Simulation summary

MgZn2Te3 in Cmc21 by HSE06 => lowest Γ-point phonon frequency excluding acoustic modes (imaginary reported as negative) 42.10 cm⁻¹
Y2ScInN4 in No. 65 by r²SCAN => ΔEf -1.5 eV per atom
TiPd3 in No. 139 by GGA-PBEsol (remark: without LO-TO splitting) => highest optical phonon frequency at Γ 209 cm⁻¹
CaFeO4 in No. 88 by GGA-PBEsol => longitudinal wave speed cL in a polycrystal 5.982 km s⁻¹, polycrystalline transverse sound velocity 3.028 km s⁻¹, elastic Debye temperature θD 440.7 K
ZnMg in R-3m by r²SCAN (remark: doubtful) => mean carrier speed at the Fermi energy 9.133 10⁵ m/s
Rb2H2S in No. 15, on the lattice of K2H2S by GW (G0W0 from r2SCAN) => calculated lowest direct band-gap energy E_dir 5.825 eV
zinc-blende GaN in No. 216, +2.4% biaxial strain in the (110) plane, other dimensions held by r²SCAN => static dielectric constant κ 11 [lab value: unstrained GaN (zincblende, F-43m): static permittivity 9.3]
CaScLi2Ga2 in P-3m1, +4.5% biaxial strain in the (0001) plane by r²SCAN => ε⊥ (normal to the (0001) plane) -2.014 %
PdFe8 in No. 139 by GGA-PBEsol (remark: without LO-TO splitting) => highest optical phonon frequency at Γ 303 cm⁻¹
Sr6TiO8 in Fm-3m by PET-OMAD-S (machine-learned potential) (remark: without LO-TO splitting) => highest optical phonon frequency at Γ 574 cm⁻¹
BaAgAl in No. 129 by PET-OMat-S (machine-learned potential) => lowest Γ-point phonon frequency excluding acoustic modes (imaginary reported as negative) 26.74 cm⁻¹
La5ScO9 in No. 8 by HSE06 => atomic volume 16 A^3/atom
MgBeO2 in No. 8 by r²SCAN => longitudinal wave speed cL in a polycrystal 8.977 km s⁻¹, polycrystalline transverse sound velocity 4.573 km s⁻¹, elastic Debye temperature θD 728.5 K
VNi2 in No. 63 by r2SCAN+rVV10 => atomic volume 11 A^3/atom [lab value: VNi2 (Immm): volume 11.57 Å³/atom (diffraction)]
Sr4Sc4In3Ga in I4mm, -1% uniaxial strain along [110] by GGA-PBEsol => lowest Γ-point phonon frequency excluding acoustic modes (imaginary reported as negative) 59.42 cm⁻¹
Sm2Rh6BC in Fm-3m by PET-OMat-S (machine-learned potential) => ΔEf -0.6 eV per atom
LiHfRhGe in No. 216 by GGA-PBEsol => Hill-averaged Poisson ratio 0.297, longitudinal wave speed cL in a polycrystal 4.924 km s⁻¹, polycrystalline transverse sound velocity 2.644 km s⁻¹, elastic Debye temperature θD 359.2 K
MgSiAs2 in No. 33 by r²SCAN => atomic volume 23 A^3/atom
CaO in No. 194, -0.75% biaxial strain in the (0001) plane by r²SCAN => static dielectric constant κ 12 [lab value: unstrained CaO (Fm-3m): static permittivity 11.8 (283 K, dielectric measurement at 2 MHz)]
ordered Zn0.5Hg0.5O in No. 15, -3% biaxial strain in the (001) plane by CHGNet 0.3.0 (machine-learned potential) => strain energy 8.044 meV per atom, mean in-plane normal stress in the tension-positive convention -2.956 GPa
CdAl2GeSbAs3 in No. 8 by r²SCAN => average nearest-neighbor distance around Al (CN = 4) 2.522 Å
CsRbLi2Br4 in No. 38 by GGA-PBEsol => atomic volume 32 A^3/atom
GeS2 in No. 33, on the lattice of SiS2 by DD-RSH-CAM => calculated lowest direct band-gap energy E_dir 4.009 eV
Ba2Zn2SnAs in P-6m2, on the lattice of Ba2Au2SnAs by r²SCAN => N(E) within ~0.2 eV of EF 0.715 states/eV per atom, direction-averaged Drude plasma frequency 2.960 eV, free-carrier plasma energy in the ab plane 3.550 eV, intraband plasma energy for polarisation parallel to the c axis 1.035 eV, ρ × λ (directional average) 21.91 10⁻¹⁶ Ω m², basal-plane ρλ 15.73 10⁻¹⁶ Ω m²
RhPd in No. 141 by GGA-PBEsol (remark: without LO-TO splitting) => highest optical phonon frequency at Γ 242 cm⁻¹
Cr3Fe3Ir2N2 in Fmmm by HSE06 (remark: doubtful) => atomic volume 13 A^3/atom
In4GaPSb4 in No. 160 by GGA-PBEsol (remark: without LO-TO splitting) => highest optical phonon frequency at Γ 293 cm⁻¹
BaO in No. 194 by GGA-PBEsol => incompressibility 63 GPa [lab value: BaO (6-coordinated, Fm-3m): bulk modulus 66.2 GPa]
BaSr2CoSi2O8 in P-3m1 by HSE06 => ρ 4.990 g/cm^3, average nearest-neighbour interatomic distance 1.849 Å, lattice constant a 5.511 Å, unit-cell edge length c 7.030 Å, Co-site bond length averaged over the 6 nearest neighbours 2.104 Å
CoAu3 in No. 166 by GGA-PBEsol => elastic constant C12 168.9 GPa, elastic constant C13 138.2 GPa, elastic constant C33 232.3 GPa, elastic constant C44 30.42 GPa, maximum local spin moment 1.848 μB, Hill-averaged Poisson ratio 0.410
Co3PtN in No. 221, +1% biaxial strain in the (001) plane by GGA-PBEsol (remark: without LO-TO splitting) => highest optical phonon frequency at Γ 610 cm⁻¹
BaPd in No. 194 by GGA-PBEsol (remark: without LO-TO splitting) => highest optical phonon frequency at Γ 171 cm⁻¹